Computed values

According to r2SCAN, the strontium calcium technetium oxide Sr2CaTcO6 [I4/m] has a V/N of 13.7 Å³ per atom.
At the PET-OMAD-S (machine-learned potential) level, Y3Sb2Se [P-3m1] shows a V/N of 26.6 Å³ per atom.
At the r2SCAN level, the zirconium tantalum nitride Zr4TaN4 [I4/m] shows a V/N of 12.9 Å³ per atom.
At the PBEsol level, BaSr2Cd6N6 [P-31m] shows a V/N of 16.7 Å³ per atom.
According to SevenNet-l3i5 (machine-learned potential), WRhNi6 intermetallic [I4/mmm] has a V/N of 11.9 Å³ per atom.
At the SevenNet-0 (machine-learned potential) level, Sc3Rh2Cu intermetallic [P2/m] shows a V/N of 17.2 Å³ per atom.
According to PBEsol, Sn2PbCdS4 [P4/mmm] has a V/N of 23.2 Å³ per atom.
According to r2SCAN, the plutonium palladium silicide PuPd2Si2 [I4/mmm] (remark: not the ground state) has a V/N of 17.2 Å³ per atom.
According to PBEsol, the aluminum tin sulfide AlSnS2 [I4/mcm] has a V/N of 23.0 Å³ per atom.
According to MS0, Ba2DySbO6 [Fm-3m] has a V/N of 15.1 Å³ per atom. When it is measured, the volume is 14.98 Å³/atom (diffraction).
According to r²SCAN+D3(BJ)-ATM, Rh3Pt [I4/mmm] has a V/N of 14.0 Å³ per atom.
At the PET-OMat-S (machine-learned potential) level, Mg4Pt2PdAg [R-3m] shows a V/N of 16.5 Å³ per atom.
According to r²SCAN+D3(BJ), Mg6Sn5Bi intermetallic [Immm] has a V/N of 23.5 Å³ per atom.
According to r2SCAN, La4RhAg3 [Pmm2] has a V/N of 27.6 Å³ per atom.
At the MACE-MPA-0 (machine-learned potential) level, Mg3CdTa2Pd18 [I4mm] shows a V/N of 15.9 Å³ per atom.
According to PBEsol, the cesium silver gold iodide Cs6AgAu3I2 [C2] has a V/N of 50.0 Å³ per atom.